Compound; Symmetry; Case; experiment; Functional; Remark; Calculated bandgap energy [eV]
tetragonal Ga3InP4; I-42m, tetragonal; with the lattice vectors of InGa3As4; -; PBEsol; -; 0.5
tetragonal Al2InBN4; P-42m, tetragonal; -; -; LDA+SOC; -; 2.1
hexagonal Sc3HfB8; P6/mmm, hexagonal; -; -; PBEsol; -; 0.0
half-Heusler ScNiSb; F-43m; -; band gap = 0.38 eV (Arrhenius fit of resistivity); LDA; -; 0.3
rock-salt rubidium bromide; -; -; band gap = 7.4 eV (rocksalt); optB88-vdW; -; 4.2
brucite MgH2O2; P-3m1, trigonal; -; -; GW (G0W0@PBE); -; 7.6
TiNiSi; F-43m; -; -; PBE; -; 0.8
akimotoite (MgSiO3); R-3; -; MgSiO3 (enstatite, Pbca): band gap = 8.8 eV (300 K, normal-incidence specular reflectance); HSEsol; -; 7.9
hexagonal AlBaSi; P-6m2, hexagonal; with the lattice vectors of BaAlGe; -; RPBE; -; 0.0
NiSi2; Fm-3m; at 5 GPa; -; PBE; -; 0.0
tetragonal ditantalum silicide (Ta2Si); I4/mcm, tetragonal; +3% equibiaxial strain in (110); unstrained Ta2Si (I4/mcm): band gap = 0 eV (metallic, no gap); PBEsol; -; 0.0
zinc-blende AlP; F-43m; at 8 GPa; AlP (F-43m) at ambient pressure: band gap = 2.45 eV (300 K); PBEsol+D3; -; 1.3
marcasite ferrous disulfide; Pnnm, orthorhombic; -; -; GW (G0W0@LDA); doubtful: the step to a band edge, which was taken from another method's bands, may not hold here; 0.6
NaSnP; P63mc; -; optical gap = 0.95 eV (from a Tauc plot for an indirect gap, at an unstated temperature, by diffuse reflectance); GW (G0W0@PBE); -; 1.1
tetragonal IrCu2Nb; P4/mmm, tetragonal; -; -; r2SCAN; -; 0.0
trigonal Al3ScN4; P3m1, trigonal; with the lattice vectors of GaAl3N4; -; PBE; -; 3.0